[HSE06] tetragonal ordered CdSe0.5Te0.5 in I-42d: a = 6.354 Å, cell length c = 12.69 Å, theoretical density = 5.593 g/cm^3, nearest-neighbor distance averaged over all atoms = 2.713 Å, shortest Te–neighbor distance in the first coordination shell = 2.831 Å, longest Te–neighbour distance in the first coordination sphere = 2.831 Å
[r²SCAN] La3Tl2Ga in P-3m1: a = 5.528 Å, cell length c = 6.797 Å, theoretical density = 8.264 g/cm^3, nearest-neighbor distance averaged over all atoms = 3.351 Å, average distance between Ga and its 8 nearest neighbours = 3.359 Å
[PBEsol] Pb3SnS3Se in R3m: a = 4.180 Å, cell length c = 40.97 Å, theoretical density = 7.355 g/cm^3, nearest-neighbor distance averaged over all atoms = 2.937 Å
[r²SCAN] tetragonal AsB3N2 in I-4m2, -3.6% uniaxial strain along [001]: a = 2.869 Å, cell length c = 11.71 Å, theoretical density = 4.664 g/cm^3, nearest-neighbor distance averaged over all atoms = 1.697 Å, shortest N–neighbor distance in the first coordination shell = 1.648 Å, longest N–neighbour distance in the first coordination sphere = 1.654 Å
[r²SCAN] tetragonal Au2BaGa2 in I4/mmm: a = 4.578 Å, cell length c = 11.07 Å, theoretical density = 9.599 g/cm^3, nearest-neighbor distance averaged over all atoms = 2.814 Å, shortest Ga–neighbor distance in the first coordination shell = 2.629 Å, longest Ga–neighbour distance in the first coordination sphere = 2.629 Å
[r²SCAN] Si5C3 in R3m: a = 3.167 Å, cell length c = 34.26 Å, theoretical density = 2.954 g/cm^3, nearest-neighbor distance averaged over all atoms = 1.887 Å, shortest C–neighbor distance in the first coordination shell = 1.635 Å, longest C–neighbour distance in the first coordination sphere = 1.927 Å
[r²SCAN] rhombohedral Al4As3BSb2 in R3m: a = 4.051 Å, cell length c = 50.02 Å, theoretical density = 4.113 g/cm^3, nearest-neighbor distance averaged over all atoms = 2.413 Å
[r²SCAN] AgAu2TeSe3I in Cm, +3% uniaxial strain along [001]: a = 9.856 Å, unit-cell parameter b = 8.372 Å, cell length c = 5.800 Å, theoretical density = 6.984 g/cm^3, nearest-neighbor distance averaged over all atoms = 2.554 Å, shortest Au–neighbor distance in the first coordination shell = 2.461 Å
[PBEsol] rhombohedral AuSn2 in R-3m: a = 4.890 Å, cell length c = 10.73 Å, theoretical density = 9.740 g/cm^3, nearest-neighbor distance averaged over all atoms = 2.802 Å [measured: AuSn2 (Pbca): density 10.168 g/cm³ (296.9 K, specific gravity of alloy at this composition)]
[r²SCAN] W4Mo in Fmmm: a = 3.163 Å, unit-cell parameter b = 4.480 Å, cell length c = 22.38 Å, theoretical density = 17.41 g/cm^3, nearest-neighbor distance averaged over all atoms = 2.739 Å, shortest Mo–neighbor distance in the first coordination shell = 2.737 Å
[r²SCAN] cubic AlCrNiTi in F-43m: a = 6.073 Å, theoretical density = 5.502 g/cm^3, nearest-neighbor distance averaged over all atoms = 2.630 Å, shortest Ni–neighbor distance in the first coordination shell = 2.630 Å, longest Ni–neighbour distance in the first coordination sphere = 2.630 Å
[r²SCAN] NaRhF6 in R-3, -2.4% biaxial strain in the (0001) plane: a = 5.016 Å, cell length c = 15.04 Å, theoretical density = 3.646 g/cm^3, nearest-neighbor distance averaged over all atoms = 1.918 Å, shortest Rh–neighbor distance in the first coordination shell = 1.866 Å, longest Rh–neighbour distance in the first coordination sphere = 1.866 Å [measured: unstrained NaRhF6 (R-3): a = 5.24, c = 14.62 Å (powder XRD)]